Simulation summary

Q: What does r²SCAN give for Eu2Cu3P4 [P-4m2] (remark: the magnetic order is undecided)?
A: The net magnetic moment μ is 1.51 μB/atom.

Task: estimate the GGA-PBEsol result for interstitial He in Ti2GaC MAX phase [P63/mmc].
Answer: binding energy E_b of one inserted He atom -1.87 eV, lattice volume expansion due to a single helium interstitial 4.4 Å³ and change in total magnetization of the cell upon insertion of one He atom 0.00 Bohr magnetons

Task: estimate the r²SCAN result for cubic Ir2ZrGa (110) [Fm-3m].
Answer: work function 4.29 eV

Task: estimate the r²SCAN result for trigonal KPt2Ga [P-3m1].
Answer: net magnetic moment μ 0.00 μB/atom

Task: estimate the GGA-PBEsol result for monoclinic Mo2SbS2 [P21/m].
Answer: weighted surface energy γ̄ (Wulff shape) 0.78 J/m², area fraction of the dominant facet family in the Wulff shape 48 %, flatness of the Wulff construction 1.85, elongation of the equilibrium morphology 1.2, sphericity Ψ of the equilibrium particle shape 0.81 and formation energy of a 5 nm nanoparticle -0.483 eV per atom

Q: What does GGA-PBEsol give for tetragonal ThCuSb2 [P4/nmm]?
A: The mass per unit volume is 9.67 g cm⁻³ and the density of states at the Fermi level is 0.39 per eV per atom.

Task: estimate the r²SCAN result for tetragonal sodium hexafluorostannate (Na2SnF6) [P42/mnm].
Answer: atomic volume 14.2 Å^3/atom

Task: estimate the a learned potential (on structures that it relaxed and DFT didn't) result for orthorhombic NaAl2F7 [Imma] (ion: Na, by: vacancy, directions: 1).
Answer: Na vacancy migration barrier from a machine-learned potential 0.28 eV

Task: estimate the VASP (PBEsol with hybrid band edges) result for GaSb, doped with 10^19.83 cm⁻³ Cd, grown at 450 °C with anion share 0.45.
Answer: base-10 logarithm of the hole concentration per cm³ 19.83, compensating charge density (log10 of the value in cm⁻³) 16.17 and solute supersaturation Δμ 0.201 eV

Q: What does r²SCAN give for cubic CaAcNi4 [F-43m]?
A: The mass per unit volume is 8.55 g cm⁻³, the formation energy ΔE_cp relative to the most competing phases is 50 meV per atom, the cohesive energy per atom is 4.15 eV per atom and the density of states at the Fermi level is 1.01 per eV per atom.

Q: What does r2SCAN+rVV10 give for tetragonal Ca2ZnO2Br2 [I4/mmm]?
A: The net magnetic moment μ is 0.00 μB/atom.

Task: estimate the r2SCAN+rVV10 result for delafossite copper tantalum nitride [R-3m].
Answer: atomic volume 12.3 Å^3/atom
Experiment gives it a volume of 12.38 Å³/atom (293 K, diffraction).

Task: estimate the r2SCAN+rVV10 result for 6R-lead(II) iodide (0001) [R-3m].
Answer: surface energy per unit area 0.09 J/m²

Task: estimate the r2SCAN+rVV10 result for tetragonal GeS2 [I-42d].
Answer: mass per unit volume 3.25 g cm⁻³, formation energy ΔE_cp relative to the most competing phases -118 meV per atom and cohesive energy per atom 3.80 eV per atom
In the lab, GeS2 (phase not stated) shows a cohesive energy of 3.63 eV per atom (heats of formation). In the lab, GeS2 (β (low-temperature form)) shows a density of 2.99 g/cm³.

Q: What does r2SCAN+rVV10 give for monoclinic Li3LuBr6 [C2]?
A: The atomic volume is 25.1 Å^3/atom.

Task: estimate the r²SCAN result for Tl7Se2Br3 [P21/m].
Answer: atomic volume 35.2 Å^3/atom